First-principles data

Sr2Pd4As3Sb (space group P-4m2), neutral antisite Sb on the Pd sublattice (site 1 of 3), 30-atom cell, from the pure elements / PET-MAD-S 1.6 (machine-learned potential) / formation energy: 1.69 eV
SrAgSbSe3 (space group P2_1/m) / PBEsol (remark: doubtful) / static dielectric constant: 45.7
TaSnS4 (space group C2/m), freestanding sheet, 3 layers / LDA / calculated band gap: 0.00 eV
MgAgCu2 (space group I4/mmm), (100) face, 5.8 Å film / PBEsol (remark: doubtful: the k-mesh, or the interpolation on it, may be too coarse) / work function: 4.16 eV
Ag3Sc2AlO6 (space group C2/m) / r2SCAN (remark: doubtful) / hole mass (harmonic mean over directions): 2.125 m_e
Fe2PdPt5 (space group I4/mmm) / r2SCAN (remark: not the ground state) / volume: 14.6 Å³/atom
CaPtSiGe2 (space group I4mm) / r2SCAN / density of states within about 0.2 eV of the Fermi level: 0.310 states/eV per atom
Y3Rh2Au3, (10-10)-oriented slab, about 12 Å thick (on the ordered crystal's own axes), with Ru for the outermost Rh / HISS / work function: 3.45 eV
Hf4CuP (space group P4/mcc), Pd incorporated on the Cu sublattice, 1 in 4 / PBEsol / density of states within about 0.4 eV of the Fermi level: 0.785 states/eV per atom
c-BP / QSGW / calculated band gap: 1.97 eV; vs measured: band gap 2.0 eV (300 K)
Zr3C2 (space group R-3m), (11-20) face, 9.9 Å film / HSE06 / work function: 2.97 eV
Y10Ga3As3 (space group P-62m) / HISS / density of states within about 0.4 eV of the Fermi level: 0.413 states/eV per atom
Pb2Sn4S3Se3 (space group P2/m), (110) face, 10.8 Å film / r2SCAN / ionization energy: 4.69 eV
Y2ZnAl3 (space group Fmmm) / HSE06 / density of states within about 0.4 eV of the Fermi level: 0.407 states/eV per atom
CdGa2Se2Te2 (space group C2) / PBEsol+D3(BJ) / calculated widest gap near the Fermi level: 1.013 eV / calculated gap between filled and empty levels: 1.013 eV
ordered In0.75Ga0.25Te (space group Cmmm) / PBEsol / density of states within about 0.4 eV of the Fermi level: 0.423 states/eV per atom
Ni6Ga8Al (space group R-3), Zn incorporated on the Ga sublattice (6-fold site), 1 in 16 / HISS / density of states within about 0.4 eV of the Fermi level: 0.203 states/eV per atom
Sc2ZrN3 (space group Immm) / SevenNet-l3i5 (machine-learned potential) / shear modulus (Hill average): 131.6 GPa / Young's modulus (Hill average): 326.0 GPa / Poisson's ratio (Hill average): 0.239 / longitudinal speed of sound in a polycrystal: 8.547 km/s / transverse speed of sound in a polycrystal: 5.008 km/s / elastic Debye temperature: 726.7 K
MgLa2Zn3Al4 (space group P-4m2), neutral antisite Mg on the Al sublattice (site 2 of 3), 30-atom cell, from the pure elements / optPBE-vdW (remark: doubtful: it includes the strain energy of another functional's geometry) / formation energy: 0.42 eV
Ti3CoS6 (space group R-3), (11-20) face, 8.6 Å film / r2SCAN (remark: doubtful) / surface energy: 0.50 J/m2
NbNi2Al5 (space group C2/m), Co incorporated on the Ni sublattice, 1 in 8 / PET-OMat-S (machine-learned potential) / substitution energy: 0.17 eV
KIrS2 (space group R-3m) / GW (G0W0@r2SCAN) / calculated widest gap near the Fermi level: 2.102 eV / calculated gap between filled and empty levels: 2.102 eV
BiSbSi2O7 (space group C2) / HSE06 / formation energy: -2.12 eV/atom
MgLaPd2Al (space group P4/nmm), (100) surface, 6.4 Å film / PBEsol / density of states within about 0.2 eV of the Fermi level: 0.681 states/eV per atom
BaPt3 (space group C2/m), neutral vacancy on the Pt sublattice (site 3 of 3), 36-atom cell, Pt-rich / r2SCAN / formation energy: 1.63 eV
NbFeGe (space group Pnma), (001) face, 10.5 Å film / r2SCAN+rVV10 / surface energy: 1.91 J/m2
AgCoF4 (space group P2/m) / PBEsol+DMFT / largest lasting moment of a d shell in the paramagnet: 2.854 μB / largest instantaneous moment of a d shell: 2.882 μB
ScInS3, freestanding sheet / HSE06 / calculated widest gap near the Fermi level: 3.017 eV / calculated gap between filled and empty levels: 3.017 eV
Nb2Pt2S7Br (space group Cm), far pair / TPSS (remark: doubtful: the average over energy may be far from the value at the Fermi level itself, and can even change the other way) / density of states within about 0.4 eV of the Fermi level: 0.374 states/eV per atom
TaNi5 (space group Cmmm), (100) face, 7.2 Å film / HSE06 / work function: 4.53 eV
CdZn3S3Te (space group Cm), (010) surface, 9.9 Å film / r2SCAN / electron affinity: 3.54 eV
Ta8Zn (space group I4/mmm), (100) surface, 9.6 Å film / r2SCAN+SOC / work function: 3.89 eV